First-principles data

Si6CN7 (Pm, #6), dopants far apart by PBE+D3 => theoretical widest gap near the Fermi level 2.699 eV, theoretical gap between filled and empty levels 0.450 eV
TiNb2Al9 (C2/m, #12) by DFT-r2SCAN => density of states within about 0.4 eV of the Fermi level 0.262 states/eV per atom
tetradymite-type Bi2Se2Te, two-dimensional crystal, 1L by PBE+D3(BJ) => cleavage energy 0.42 J/m2
ordered Ga0.4Al0.6P (Imm2, #44), neutral Ga antisite on the Al site (site 1 of 2), 30-atom supercell, elemental reference states by DFT-PBE (remark: doubtful: it includes the strain energy of another functional's geometry) => defect formation energy 0.41 eV
CsK2Na (P4/mmm) by SCAN (remark: doubtful: it includes the strain energy of another functional's geometry) => energy of formation 0.03 eV/atom
Ga4AlAs2Sb3 (R3m, #160), neutral Ga vacancy (site 1 of 4), 30-atom supercell, elemental reference states by optB88-vdW (remark: doubtful: it includes the strain energy of another functional's geometry) => defect formation energy 2.20 eV
NbSiAs (P4/nmm, #129) by PET-MAD-S 1.6 (machine-learned potential) => volume 16.2 Å³/atom; vs measured: volume = 16.04 Å³/atom (diffraction)
ordered Mg0.2Cd0.8Ag (P4/mmm, #123) by DFT-PBEsol => density of states within about 0.4 eV of the Fermi level 0.251 states/eV per atom
thiospinel MgCr2S4 by LAK => largest spin moment on one atom 3.056 μB
Sn4Si4C5Ge3 (Pm, #6) by PET-OMAD-S (machine-learned potential) => bulk modulus 107 GPa
ZrTiC2 (Pmmn), (010) surface, 4.6 Å film by DFT-PBEsol (remark: doubtful) => density of states within about 0.2 eV of the Fermi level 0.149 states/eV per atom
CoAl3 (Pm-3m, #221) by DFT (LDA) => density of states within about 0.4 eV of the Fermi level 0.406 states/eV per atom